Computed values

RhPdTeO6 (No. 163) by r2SCAN => maximum sphere-projected spin moment 0.70 μB, total energy of the lowest non-AM ordering minus that of the lowest AM ordering -58 meV per magnetic atom
PdSr (No. 194) by r2SCAN => Sr 4d contribution to N(E_F) in states per eV per Sr atom 0.39, Pd 4d contribution to N(E_F) in states per eV per Pd atom 0.087
GdLi3I2Br4 (No. 5) by r²SCAN+rVV10 => 300 K effective density of valence-band states N_V 2.9e+19 cm^-3, VB1–VB2 splitting in the spin channel of the VBM 0.33 eV, depth of the opposite-spin valence-band top below the VBM 0.04 eV
strontium metasilicate (No. 19) by r2SCAN => volume 14.2 Å3/atom [experiment: SrSiO3 (C2/c): volume = 14.92 Å³/atom (293 K, diffraction)]